Computed values

Within DD-r2SCANH, antifluorite Mg₂C ((001) in-plane biaxial strain of -2.25%, no out-of-plane cell relaxation) is found to have a calculated bandgap energy of 1.63 eV. Au2Zn2F7 (C2/m) was studied in DFT (LDA), where its calculated bandgap energy equals 0.00 eV. Within DFT-r2SCAN, MnCoAl2 (P4/mmm) is found to have a calculated bandgap energy of 0.00 eV. Within DFT-r2SCAN, ScCu₂Co (P4/mmm) is found to have a calculated bandgap energy of 0.00 eV. Within HISS, Pd3Ni4 (Imm2) (spins ferromagnetic) is found to have a calculated bandgap energy of 0.00 eV. K2NaGeOF5 (I4mm) (+1.5% biaxial strain in the (110) plane) was studied in DFT (LDA), where its calculated bandgap energy equals 3.14 eV. Within GW (G₀W₀@r2SCAN), CaGe₄O₉ (C2) ((010) in-plane biaxial strain of +1%) is found to have a calculated bandgap energy of 5.70 eV. Within DFT-PBEsol, HfIr8 (I4/mmm) is found to have a calculated bandgap energy of 0.00 eV. AlSe₂ (Pa3̄) was studied in r2SCAN+D3(BJ), where its calculated bandgap energy equals 0.00 eV. Within HSE06+D3(BJ), W2SeTe3 (Pm) (+0.75% biaxial strain in the (001) plane) is found to have a calculated bandgap energy of 0.00 eV. Within vdW-DF3-opt2, PbHgSe2 (Amm2) is found to have a calculated bandgap energy of 0.00 eV. Within v2-sregTM, TaP (Cmcm) is found to have a calculated bandgap energy of 0.00 eV. As measured, TaP (I41md) has a band gap of 0 eV (metallic, no gap).